When NiPtF6 (space group R-3) ((0001) biaxial strain, ε = +0.75%) is calculated with LDA, the largest local spin magnetic moment μ_spin is 1.537 μ_B, the E_strained − E_unstrained is 0.115 meV per atom and the average in-plane stress (σxx + σyy)/2 (tensile > 0) is 0.463 GPa. We ran PBE+D3(BJ) on AgLiS (space group Cmcm) (+1% biaxial strain in the (010) plane) and found that its E_strained − E_unstrained is 0.423 meV per atom and its average in-plane stress (σxx + σyy)/2 (tensile > 0) is 0.428 GPa. When In3BP3Sb (space group P3m1) is calculated with PET-OMat-S (machine-learned potential), the lowest optical-branch frequency at the BZ center (negative for an imaginary mode) is 28.65 1/cm. When a sheet of Sb2Se2Te (+2.25% biaxial strain in its plane) is calculated with revPBE+SOC (remark: doubtful), the valence band maximum below the vacuum level is 5.4 eV. When CoCu (space group P-6m2) (-1% strain applied along the [11-20] axis) is calculated with CHGNet 0.3.0 (machine-learned potential), the mean atomic volume is 11 Å³ per atom. When cubic Cs2ZrI6 ((001) biaxial strain, ε = -1.6%) is calculated with LDA, the E_strained − E_unstrained is 1.736 meV per atom and the average in-plane stress (σxx + σyy)/2 (tensile > 0) is -0.471 GPa. We ran PBEsol on LuAuSn (space group P63mc) (P = 6 GPa) and found that its relative volume variation is -5.685 %. We ran rev-vdW-DF2 on Ge2InSbTe5 (space group R3m) and found that its density of states N(E) averaged over approximately EF ± 0.2 eV is 0.269 states/eV per atom. We ran PBEsol on HfZr (space group P-6m2) (+1% biaxial strain in the (0001) plane) (remark: without LO-TO splitting) and found that its highest Γ-point phonon frequency is 136 1/cm. When CsFeS2 (space group Immm) ((001) biaxial strain, ε = +3%) is calculated with SevenNet-0 (machine-learned potential), the E_strained − E_unstrained is 5.332 meV per atom and the average in-plane stress (σxx + σyy)/2 (tensile > 0) is 0.910 GPa. When YSc4N5 (space group Immm) (+1.6% biaxial strain in the (001) plane, other dimensions held) is calculated with r2SCAN, the mean distance to the closest neighbouring atom is 2.279 angstrom, the d_min(Sc–first shell) is 2.257 angstrom and the maximum first-shell bond length around scandium is 2.350 angstrom. When In5Sn (space group R32) ((0001)-plane biaxial strain: +2%, cell clamped out of plane) is calculated with LDA (remark: doubtful: the k-mesh, or the interpolation on it, may be too coarse), the density of states N(E) averaged over approximately EF ± 0.2 eV is 0.496 states/eV per atom. We ran MEAM (force field) on MnCoNi2 (space group R3m) (remark: without LO-TO splitting) and found that its highest Γ-point phonon frequency is 311 1/cm. When theta-Al2O3 ((001) biaxial strain, ε = -1%) is calculated with SevenNet-0+D3(BJ) (machine-learned potential), the mean atomic volume is 9 Å³ per atom. In the lab, unstrained Al2O3 (C2/m) shows a volume of 9.37 Å³/atom (diffraction). We ran PBE on YNiSn (space group Pnma) and found that its net magnetic moment μ is 0.0 Bohr magnetons per atom. We ran PBEsol on Al3PAs2 (space group Cmc21) (-1.5% strain applied along the [010] axis) and found that its mh* (harmonic average over directions) is 0.334 m_e, its E_strained − E_unstrained is 1.712 meV per atom and its uniaxial tensile stress (negative in compression) is -1.654 GPa.